First-principles data

## rhombohedral LiNaRbP (R3m)
PBEsol results
volume: 28 Å^3/atom

## AlIn3NP3 (Cm)
HSE06 results
calculated minimum direct band gap: 0.491 eV

## rhombohedral Zn₂PdBa (R3̄m)
PET-OMAD-S (machine-learned potential) results
second-order elastic constant C44: 12.19 GPa
Poisson's ratio (Hill): 0.344
longitudinal acoustic velocity (polycrystalline average): 3.320 km s⁻¹
aggregate shear-wave velocity V_S: 1.621 km s⁻¹
Debye temperature from elastic constants: 189.6 K

## trigonal CuNb₂CS₂ (P3m1), pressurized to 2.5 GPa
SevenNet-0 (machine-learned potential) results
remark: without LO-TO splitting
top zone-centre optical mode: 444 cm^-1

## orthorhombic Au₃La₂Sb (Pmm2)
MACE-MPA-0 (machine-learned potential) results
volume: 26 Å^3/atom

## monoclinic Hg₂Zn₂Se₂STe (Pm)
HSE06 results
electron effective mass: 0.08 m_e

## rhombohedral GaCd₃La₄ (R3̄m)
PET-OMAD-S (machine-learned potential) results
second-order elastic constant C11: 69.32 GPa
second-order elastic constant C12: 47.38 GPa
second-order elastic constant C13: 28.86 GPa
second-order elastic constant C33: 91.10 GPa
second-order elastic constant C44: 2.39 GPa

## trigonal GaTaTiC (P3̄m1), (0001) plane strained biaxially by +3%
HSE06 results
calculated bandgap: 0.0 eV

## tetragonal AlAgTa (I4mm)
HSE06 results
formation enthalpy: -0.1 eV per atom

## orthorhombic LuLaSe₃ (Pnma)
r2SCAN+D3(BJ)-ATM results
static k value: 19

## Li3Sr3P2Sb (P-62m)
PBEsol results
lowest Γ-point phonon frequency excluding acoustic modes (imaginary reported as negative): 95.65 cm^-1

## tetragonal Fe₂LaGe₂ (I4/mmm), +0.8% uniaxial strain parallel to [100]
r2SCAN results
electronic density of states near the Fermi level (within about 0.2 eV): 0.678 states/eV per atom
strain energy per atom: 0.561 meV per atom
uniaxial stress (tension positive): 1.376 GPa

## hexagonal ordered Al₀.₅In₀.₅Ni (P6₃/mmc)
r2SCAN results
300 K lattice-scattering resistivity in the basal plane: 5.728 μΩ·cm
phonon resistivity ρ_ph parallel to c at T = 300 K: 7.243 μΩ·cm
EPC constant λ: 0.188
conduction-electron mean free path at 300 K: 16.25 nm

## MgGd3O (Pm-3m)
MACE-MPA-0 (machine-learned potential) results
remark: not the ground state
G_VRH: 35.47 GPa
Young's modulus (Voigt–Reuss–Hill average): 91.13 GPa
second-order elastic constant C11: 108.3 GPa
second-order elastic constant C12: 51.57 GPa
second-order elastic constant C44: 41.18 GPa
Poisson's ratio (Hill): 0.284

## GaN, +2.4% uniaxial strain parallel to [11̄00]
GFN1-xTB (tight binding) results
strain energy per atom: 3.351 meV per atom
uniaxial stress (tension positive): 3.450 GPa

## orthorhombic Ga₂Se₃ (Pnma), same cell size and shape as Sb₂Se₃
rVV10 results
remark: without LO-TO splitting
top zone-centre optical mode: 293 cm^-1

## triclinic SeIBr (P1)
r2SCAN+D3(BJ) results
highest phonon frequency at q = 0 for the cell used in the calculation: 262.2 cm^-1

## cubic Cd₃Nb (Pm3̄m)
rVV10 results
calculated bandgap: 0.0 eV

## orthorhombic Ga₂In₂Co₂Fe (Fmmm)
PBEsol results
remark: doubtful
formation enthalpy: 0.0 eV per atom

## monoclinic SnCaK₄Se₂Te₂ (Pm), same cell size and shape as K₄SnPbSe₂Te₂
r2SCAN results
remark: without LO-TO splitting
top zone-centre optical mode: 271 cm^-1

## orthorhombic MoV₂O₈ (Cmm2), -1% uniaxial strain parallel to [100]
r2SCAN results
lattice parameter a: 3.605 angstrom
lattice parameter b: 19.20 angstrom
mass density: 3.743 g cm⁻³
avg. NN distance r_NN: 1.716 angstrom
shortest center-to-vertex distance in the Mo coordination polyhedron: 1.689 angstrom
maximum distance from Mo to its first-shell neighbors: 1.902 angstrom
expt.: MoV2O8 (Cmm2): a = 3.62, b = 19.4, c = 4.13 Å (diffraction, on the paper's own axes)

## orthorhombic Al₃Cu₂Ni (Cmmm), same cell size and shape as PtCu₂Al₃
PBEsol results
electronic density of states near the Fermi level (within about 0.2 eV): 0.268 states/eV per atom
bulk resistivity × MFP, directional mean: 11.06 10⁻¹⁶ Ω m²

## monoclinic AgYS₂ (C2)
PBEsol results
electron effective mass: 0.46 m_e

## monoclinic AlAgSe₂O₈ (C2/m)
r2SCAN results
formation enthalpy: -1.2 eV per atom

## tetragonal Ru₄FeMnZr₂ (I4/mmm)
r2SCAN+rVV10 results
electronic density of states near the Fermi level (within about 0.2 eV): 0.570 states/eV per atom
near-E_F spin polarization: 61.42 %
largest on-site spin moment: 3.744 μ_B

## triclinic TiZrS₄Br₃Cl (P1)
SevenNet-l3i5+D3(BJ) (machine-learned potential) results
G_VRH: 12.91 GPa
Young's modulus (Voigt–Reuss–Hill average): 33.05 GPa
highest phonon frequency at q = 0 for the cell used in the calculation: 574.8 cm^-1
mixing energy relative to Zr₂S₄Br₃Cl and Ti₂S₄Br₃Cl in the P1 structure: -4.087 meV per atom
Poisson's ratio (Hill): 0.280

## tetragonal ZnMgLi₂Sb₂ (P4̄m2)
HSE06 results
lowest Γ-point phonon frequency excluding acoustic modes (imaginary reported as negative): 69.51 cm^-1

## monoclinic Nb₂MgO₆ (C2/m)
HSE06 results
calculated bandgap: 5.6 eV
expt.: Nb2MgO6 (Pbcn): optical gap = 4.2 eV (single crystal, 15 K, optical absorption edge)

## trigonal ordered PtSe₁.₅Te₀.₅ (P3m1), +1% uniaxial strain parallel to [11̄00]
optB88-vdW results
electronic density of states near the Fermi level (within about 0.2 eV): 0.298 states/eV per atom
strain energy per atom: 0.778 meV per atom
uniaxial stress (tension positive): 1.044 GPa

## trigonal W₅Mo₄ (P3̄m1)
HISS+SOC results
calculated bandgap: 0.0 eV

## CoCu3Al2 (Cmmm)
SevenNet-0 (machine-learned potential) results
remark: without LO-TO splitting
top zone-centre optical mode: 303 cm^-1

## rhombohedral CeNaS₂ (R3̄m)
PBEsol results
highest phonon frequency at q = 0 for the cell used in the calculation: 248.4 cm^-1
largest on-site spin moment: 0.884 μ_B